Experimentally, unstrained Nb5Te4 (I4/m) has a = 10.231, c = 3.719 Å (diffraction). Nb5Te4 (I4/m) (+1% uniaxial strain along [001]) was studied in r²SCAN, where its lattice parameter along the a axis equals 10.34 Å, its lattice constant c equals 3.743 Å, its theoretical density equals 8.087 g/cm3, its ⟨dNN⟩ equals 2.812 Å, its minimum first-shell distance around Nb equals 2.796 Å and its d_max from Nb to its first coordination shell equals 3.011 Å.
SOI2 (P2_1/m) was studied in rev-vdW-DF2, where its ΔHf equals -0.56 eV atom⁻¹.
the magnesium bismuth fluoride MgBiF6 (R-3m) (at 8 GPa) was studied in r²SCAN (remark: doubtful), where its lattice constant c equals 7.593 Å.
Within HSE, Sc3CP (Cmcm) is found to have a ΔHf of -1.05 eV atom⁻¹.